DFT results

Ti2Pt2GeSi in R3m, P substituting for Si, 1 in 4
functional: PBEsol
lattice parameter a: 4.155 angstrom
unit-cell parameter c: 20.36 angstrom
mean distance between the dopant and its 4 nearest neighbours: 2.525 angstrom
change in average atomic volume: -0.114 %

Ti3AlC2 (titanium aluminum carbide 312) in P6_3/mmc, hexagonal, niobium dopant on a titanium site (Nb_Ti) (3-fold site), 16.7% Nb-doped
functional: PBE
lattice parameter a: 3.092 angstrom
unit-cell parameter c: 18.67 angstrom
mean distance between the dopant and its 3 nearest neighbours: 2.146 angstrom
change in average atomic volume: 0.876 %

Nb2SC MAX phase in P6_3/mmc, hexagonal, boron dopant on a carbon site (B_C), on 1 of 8 sublattice sites
functional: PBEsol
lattice parameter a: 3.271 angstrom
unit-cell parameter c: 11.57 angstrom
mean distance between the dopant and its 6 nearest neighbours: 2.240 angstrom
change in average atomic volume: 0.435 %

SnHfO4 in Cmmm, orthorhombic
functional: PBE
lattice parameter a: 6.847 angstrom
unit-cell edge length b: 6.897 angstrom
unit-cell parameter c: 3.223 angstrom
ρ: 7.883 g/cm^3
average nearest-neighbour interatomic distance: 2.093 angstrom
mean separation ⟨d⟩ between hafnium and its 6 closest neighbors: 2.091 angstrom

InBNSb in R3m, rhombohedral
functional: PBEsol
lattice parameter a: 3.622 angstrom
unit-cell parameter c: 18.11 angstrom

beta-HgS in F-43m, Li substituting for Hg, 1 in 16
functional: r2SCAN
lattice parameter a: 5.896 angstrom
mean distance between the dopant and its 4 nearest neighbours: 2.423 angstrom
change in average atomic volume: -2.041 %

CdI2-type iron(II) bromide
functional: rev-vdW-DF2
lattice parameter a: 3.674 angstrom
unit-cell parameter c: 6.215 angstrom
ρ: 4.930 g/cm^3
average nearest-neighbour interatomic distance: 2.602 angstrom
average spacing between adjacent layers: 6.215 angstrom
observed: a = 3.74, c = 6.17 Å (CdI2 type), density 4.64 g/cm³ (CdI2 type)

PtTiSe2Te2 in P3m1, trigonal, bismuth dopant on a tellurium site (Bi_Te) (site 2 of 4), 25% Bi-doped
functional: PBE+D3(BJ)
lattice parameter a: 3.756 angstrom
unit-cell parameter c: 22.44 angstrom
mean distance between the dopant and its 3 nearest neighbours: 2.755 angstrom
change in average atomic volume: 0.142 %

ordered Ge0.9Si0.1 in R3m, rhombohedral, phosphorus dopant on a germanium site (P_Ge) (site 8 of 9), 11.1% P-doped
functional: LDA
lattice parameter a: 3.992 angstrom
unit-cell parameter c: 47.09 angstrom
mean distance between the dopant and its 4 nearest neighbours: 2.360 angstrom
change in average atomic volume: -1.012 %

Fe2CuSr3O6 in P4/mmm, tetragonal
functional: PBEsol
lattice parameter a: 3.855 angstrom
unit-cell parameter c: 10.36 angstrom

NbTaO5 in P2/m, monoclinic, nitrogen dopant on an oxygen site (N_O) (next to 2 Nb), on 1 of 20 sublattice sites
functional: PBE
lattice parameter a: 3.855 angstrom
unit-cell edge length b: 7.783 angstrom
unit-cell parameter c: 6.886 angstrom
mean distance between the dopant and its 2 nearest neighbours: 1.943 angstrom
change in average atomic volume: 0.572 %

HfSiC2 in P3m1
functional: PBEsol
lattice parameter a: 3.291 angstrom
unit-cell parameter c: 11.05 angstrom
ρ: 7.389 g/cm^3
average nearest-neighbour interatomic distance: 1.980 angstrom
min. internuclear distance: 1.882 angstrom

ScVSi2 in Pmn21
functional: PBE
lattice parameter a: 3.627 angstrom
unit-cell edge length b: 6.760 angstrom
unit-cell parameter c: 5.059 angstrom
ρ: 4.072 g/cm^3
average nearest-neighbour interatomic distance: 2.492 angstrom
min. internuclear distance: 2.405 angstrom

cubic strontium fluoride in Fm-3m, cubic, indium dopant on a strontium site (In_Sr), on 1 of 8 sublattice sites
functional: r2SCAN
lattice parameter a: 5.776 angstrom
mean distance between the dopant and its 8 nearest neighbours: 2.467 angstrom
change in average atomic volume: -1.059 %

NaCl (sodium chloride), selenium dopant on a chlorine site (Se_Cl), on 1 of 16 sublattice sites
functional: r2SCAN
lattice parameter a: 5.619 angstrom
mean distance between the dopant and its 6 nearest neighbours: 2.900 angstrom
change in average atomic volume: 1.836 %

ordered Ta0.5Nb0.5C in P-6m2, hexagonal, vanadium dopant on a tantalum site (site 1 of 2), on 1 of 9 sublattice sites
functional: PBE
lattice parameter a: 3.708 angstrom
unit-cell parameter c: 13.19 angstrom
mean distance between the dopant and its 5 nearest neighbours: 2.113 angstrom
change in average atomic volume: -0.972 %

RuVTiC in P-3m1, trigonal
functional: PBEsol
lattice parameter a: 2.888 angstrom
unit-cell parameter c: 12.94 angstrom

ordered In0.5Ga0.5Se in R3m, rhombohedral
functional: PBE+D3(BJ)
lattice parameter a: 3.897 angstrom
unit-cell parameter c: 24.39 angstrom
ρ: 5.320 g/cm^3
average nearest-neighbour interatomic distance: 2.572 angstrom
average spacing between adjacent layers: 8.129 angstrom

CsBC7 in Amm2
functional: PBEsol
lattice parameter a: 5.899 angstrom
unit-cell edge length b: 5.049 angstrom
unit-cell parameter c: 8.746 angstrom

Fe2SrP4O14 in P-1, triclinic
functional: PBE
remark: not the ground state
lattice parameter a: 4.890 angstrom
unit-cell edge length b: 7.196 angstrom
unit-cell parameter c: 8.034 angstrom
observed: a = 4.795, b = 7.108, c = 7.83 Å (diffraction, on the paper's own axes)

ZrSiC2 in P6_3mc, hexagonal
functional: r2SCAN
lattice parameter a: 3.307 angstrom
unit-cell parameter c: 11.25 angstrom
ρ: 4.466 g/cm^3
average nearest-neighbour interatomic distance: 1.974 angstrom
min. internuclear distance: 1.892 angstrom

Zr2HfS5Se in P3m1, trigonal, bromine dopant on a selenium site (Br_Se), on 1 of 4 sublattice sites
functional: PBE+D3(BJ)
lattice parameter a: 3.633 angstrom
unit-cell parameter c: 17.42 angstrom
mean distance between the dopant and its 3 nearest neighbours: 2.777 angstrom
change in average atomic volume: -0.040 %

Al9WTi2 in P4/mmm, tetragonal, tantalum dopant on a titanium site (Ta_Ti), on 1 of 4 sublattice sites
functional: PBEsol
lattice parameter a: 3.972 angstrom
unit-cell parameter c: 11.68 angstrom
mean distance between the dopant and its 12 nearest neighbours: 2.814 angstrom
change in average atomic volume: 0.242 %

CrLaGe3 in P6_3/mmc, hexagonal, strontium dopant on a lanthanum site (Sr_La), 25% Sr-doped
functional: PBEsol
lattice parameter a: 6.131 angstrom
unit-cell parameter c: 5.679 angstrom
mean distance between the dopant and its 12 nearest neighbours: 3.151 angstrom
change in average atomic volume: 0.666 %